DFT results

Crystal, Symmetry, Case, measured, Method, Volume [Å³/atom]
tetragonal Hf2TiTaN4, I-4m2, -, -, PET-MAD-S 1.6 (machine-learned potential), 10.9
tetragonal yttrium dicarbide, I4/mmm, at a pressure of 3 GPa, YC2 (I4/mmm) at ambient pressure: volume 13.95 Å³/atom (diffraction), DFT-PBE, 13.6
Mo, Im-3m, +3% uniaxial strain along [111], unstrained Mo (Im-3m): volume 15.58 Å³/atom (diffraction), spline MEAM (force field), 16.0
marcasite-type FeSe2, Pnnm, -2.4% biaxial strain in the (100) plane, "unstrained FeSe2 (Pnnm): volume 16.48 Å³/atom (50 K, diffraction)", PET-MAD-S 1.6 (machine-learned potential), 16.0
alpha-cristobalite silicon dioxide, P41212, at a pressure of 6 GPa, "SiO2 (P41212) at ambient pressure: volume 14.36 Å³/atom (301 K, diffraction)", PET-OMAD-S (machine-learned potential), 11.4
zinc-blende AlAs, F-43m, -, volume 22.67 Å³/atom (diffraction), SCAN, 22.8
FeSi-type ruthenium monosilicide, -, -, -, DFT-PBEsol, 12.9
SiGe, R-3m, -, -, GFN1-xTB (tight binding), 23.0
zinc-blende InP, F-43m, at 3 GPa, InP (F-43m) at ambient pressure: volume 25.41 Å³/atom (diffraction), PBEsol+SOC, 24.4
c-boron phosphide, -, +0.75% axial strain in the [111] direction, unstrained BP (F-43m): volume 11.68 Å³/atom (diffraction), WC, 11.8
B1 barium selenide, -, at a pressure of 2 GPa, BaSe (Fm-3m) at ambient pressure: volume 35.94 Å³/atom (diffraction), PW91, 34.9
orthorhombic CsO (cesium peroxide), Immm, biaxially strained by +2.4% in the (001) plane, unstrained CsO (Immm): volume 26.11 Å³/atom (diffraction), DFT-r2SCAN, 27.4
tetragonal ordered Ge0.5Si0.5C, P-4m2, -1% axial strain in the [001] direction, -, DFT-PBEsol, 11.0
trigonal IrAgCu2, P3m1, -, -, DFT-PBEsol, 13.5
ZnSe (zinc(II) selenide), -, +1% axial strain in the [111] direction, unstrained ZnSe (F-43m): volume 22.76 Å³/atom (diffraction), DFT-r2SCAN, 22.8
rutile zinc difluoride, -, -, volume 11.55 Å³/atom (diffraction), DFT-PBEsol, 11.6